First-principles data

rev-vdW-DF2 predicts that 1T-TaS2 (P-3m1) has a formation energy of -1.19 eV per atom. In the lab, TaS2 (P63/mmc) shows a formation enthalpy of -354 kJ/mol (powder, Kubaschewski's thermochemical tables).
PBEsol+D3 predicts that In4PAsSb2 (Amm2) has a formation energy of -0.11 eV per atom.
SevenNet-0 (machine-learned potential) predicts that Hf2NbIr9 (P-3m1) has a formation energy of -0.74 eV per atom.
DFT (r2SCAN) predicts that NaLi2Lu3Rh3Sb3 (Imm2) has a formation energy of -0.81 eV per atom.
DFT (LDA) gives Zr3VN4 (Pm-3m) (remark: not the ground state; doubtful: it includes the strain energy of another functional's geometry) a formation energy of -2.10 eV per atom.
hybrid DFT (HSE06) predicts that ScGa2N3 (Cmc21) has a formation energy of -0.94 eV per atom.
DFT (r2SCAN) predicts that Ta5Pt (Cmmm) has a formation energy of -0.25 eV per atom.
PET-MAD-S 1.6 (machine-learned potential) predicts that Ta2NbW5 (I4/mmm) has a formation energy of -0.07 eV per atom.